Simulation summary

DFT-PBEsol predicts that Ge₃Si₃N₈ (space group P-6) (under uniaxial strain of +1% in the [0001] direction, other dimensions fixed) has a calculated VBM–CBM gap of 3.07 eV.
MACE-MPA-0 (machine-learned potential) predicts that ZrTi₂N₃ (space group P-3m1) has a heat of formation of -1.66 eV/atom.
PET-OMat-S (machine-learned potential) gives TiO₂ (space group Pa-3) (same cell size and shape as SnO₂) (remark: without LO-TO splitting) a highest Γ-point phonon frequency of 511 cm^-1. As measured, unstrained TiO2 (rutile, P42/mnm) has a highest zone-centre phonon of 826 cm⁻¹ (Raman).
HSE03 gives a sheet of CoIrCl6 a calculated direct band gap of 2.214 eV.
DFT (r2SCAN) gives YAgGe (space group P-62m) (-3% uniaxial strain along [11-20]) a mean lateral strain ε_lat of 0.799 %.
GW (G₀W₀@PBE) gives ReO3-type WO₃ (ε_[110] = -2%, uniaxial) a calculated direct band gap of 2.033 eV. When unstrained WO3 (P21/c) is measured, the smallest direct gap is 3.5 eV (direct optical gap, photoelectrochemical).
SevenNet-0 (machine-learned potential) gives cubic Ag₂O (remark: without LO-TO splitting) a highest Γ-point phonon frequency of 468 cm^-1. Experiment gives it a highest zone-centre phonon of 540 cm⁻¹ (powder, 300 K, far-infrared absorption).
RPBE gives ScInO3 (space group R32) a wavenumber of the lowest-lying optical phonon at the Brillouin zone centre (negative if imaginary) of 139.0 cm^-1.